Calculations on rhombohedral InTl7O12 in R-3 with HSE06 with spin-orbit coupling yield a calculated E_gap of 0.5 eV.
Calculations on cubic Fe3CoN4 in P-43m with r²SCAN yield a shear elastic modulus of 55 GPa and a Young's modulus of elasticity of 149 GPa.
Calculations on rhombohedral Cr2S3 (chromium(III) sulfide) in R-3c with r2SCAN+rVV10 yield a calculated min. direct gap of 1.00 eV. When Cr2S3 (R-3) is measured, the band gap is 0.98 eV (powder, UV-Vis absorption).
Calculations on orthorhombic NiBe4O5 in Pmn21 with r2SCAN+U yield a B0 of 215 GPa.